DFT results

HfZrCN [P3m1], ε = +2.4% along [1-100], all other strain components zero by optB88-vdW -> electronic DOS in a window of about ±0.2 eV centered on the Fermi energy 0.324 states/eV per atom, avg. Fermi velocity vF 5.001 10⁵ m/s, strain energy Es 9.847 meV/atom, uniaxial stress (+ tensile, − compressive) 10.48 GPa
B1 lithium chloride, +0.8% isotropic strain within the (110) plane by PBEsol -> theoretical density 2.147 g/cc, mean nearest-neighbour (NN) spacing 2.535 Å, shortest Li–neighbor distance in the first coordination shell 2.535 Å, d_max from Li to its first coordination shell 2.551 Å, strain perpendicular to the (110) plane -0.434 %; vs measured: unstrained LiCl (rock salt, Fm-3m): density 2.068 g/cm³ (295 K, X-ray density)
CuCd2ZnO4 [Amm2] by r²SCAN+D4 -> theoretical E_gap 0.1 eV
NbMoN2 [P-3m1], under uniaxial strain of +2% in the [0001] direction by PBE -> unit-cell parameter a 2.883 Å, unit-cell edge length c 5.882 Å, theoretical density 8.507 g/cc, mean nearest-neighbour (NN) spacing 2.211 Å, shortest Nb–neighbor distance in the first coordination shell 2.240 Å, d_max from Nb to its first coordination shell 2.240 Å
ordered Ga0.5Al0.5P0.5Sb0.5 [Pmm2], at the lattice parameters of GaAlAsSb by HSE06 (remark: doubtful: the step to a band edge, which was taken from another method's bands, may not hold here) -> theoretical E_gap 0.9 eV
ThAu2 [P6/mmm], external pressure of 3 GPa by r2SCAN -> relative volume change -2.522 %
Fe2CoPt3Ni2 [Pmm2], +4.5% shear, axes [001] and [010] by PBE -> electronic DOS in a window of about ±0.2 eV centered on the Fermi energy 0.670 states/eV per atom, spin polarization around the Fermi energy -49.57 %, largest local magnetic moment (spin contribution) 3.058 μB, strain energy Es 9.441 meV/atom, tangential stress 5.129 GPa
alpha-tungsten disilicide by MACE-MPA-0 (machine-learned potential) -> atomic volume 14 Å3/atom; vs measured: volume 13.48 Å³/atom (diffraction)
ordered Cd0.625Hg0.375Te [Pm], +3% isotropic strain within the (010) plane by LDA -> atomic volume 34 Å3/atom
Ge3Si7 [Cm] by GFN1-xTB (tight binding) -> longitudinal acoustic velocity (polycrystalline average) 6.743 km s⁻¹, speed of sound (shear waves, polycrystal) 3.742 km s⁻¹, Debye temperature (elastic) 438.8 K
TaNbO5 [C2/m], external pressure of 6 GPa by PBEsol -> d_max from O to its first coordination shell 2.143 Å, relative volume change -2.777 %
Na4VSiF12 [R-3m] by optB86b-vdW -> largest local magnetic moment (spin contribution) 0.947 μB
ordered In0.75Al0.25P0.5As0.5 [Cm], +3% isotropic strain within the (100) plane by CHGNet 0.3.0 (machine-learned potential) -> atomic volume 27 Å3/atom
SnPtS2Se2 [P2/m] by optB88-vdW -> Voigt–Reuss–Hill shear modulus 24.37 GPa, VRH Young's modulus 61.04 GPa, νH 0.253
MnCo2NiAl4 [Pmmm], Pmmm-type ordering by PBE -> electronic DOS in a window of about ±0.4 eV centered on the Fermi energy 0.505 states/eV per atom, spin polarization around the Fermi energy -26.44 %, largest local magnetic moment (spin contribution) 1.287 μB
ordered PbZr0.5Hf0.5O3 [Fm-3m] by PBEsol -> formation energy from the elements -2.5 eV atom⁻¹
Mn10Ga3As3 [P-62m] by PBE -> unit-cell parameter a 7.153 Å, unit-cell edge length c 4.985 Å
Hf3TaTi4Si8 [Pm] by PBEsol -> theoretical density 7.643 g/cc, mean nearest-neighbour (NN) spacing 2.505 Å, unit-cell parameter a 6.606 Å, lattice constant b 3.684 Å, unit-cell edge length c 10.11 Å, angle between the a and c axes of the conventional cell 90.23 °
LaSc2RuO6 [R3], +6.75% shear, axes [0001] and [1-100] by PBE -> largest local magnetic moment (spin contribution) 0.802 μB
MoIrSe2Te2 [P2/m] by PBE -> magnetization M 0.2 μB/atom
ordered GaSe0.875S0.125 [Pm] by r²SCAN+D3(BJ) -> mean distance d_avg of the 4 nearest atoms from the Ga site 2.438 Å
D023 hafnium trialuminide [I4/mmm] by r²SCAN+rVV10 -> electronic DOS in a window of about ±0.2 eV centered on the Fermi energy 0.272 states/eV per atom
cubic antiperovskite Ba3NSb [Pm-3m] by r2SCAN (remark: without LO-TO splitting) -> top zone-centre optical mode 110 cm-1
ordered TiSi0.75Ge0.25 [Fmmm] by LDA -> electronic DOS in a window of about ±0.2 eV centered on the Fermi energy 0.609 states/eV per atom